First-principles data

BLYP gives niobium diarsenide (NbAs2) [C2/m] (started as C2) a volume per atom of 19.7 Å^3/atom. Experimentally, it has a volume of 18.01 Å³/atom (295 K, diffraction).
DFT (PBEsol) gives TiSiC2 [P63mc] a directional harmonic mean hole mass ⟨1/m_h*⟩⁻¹ of 0.690 mₑ.
DFT (PBEsol) gives CSi3 [P3m1] (+5.4% shear strain between [0001] and [1-100]) a theoretical E_g of 0.00 eV.
r2SCAN meta-GGA predicts that Cr4GaSe8 [F-43m] (on the lattice of Mo4GaSe8) has a net magnetic moment μ of 0.85 μB/atom.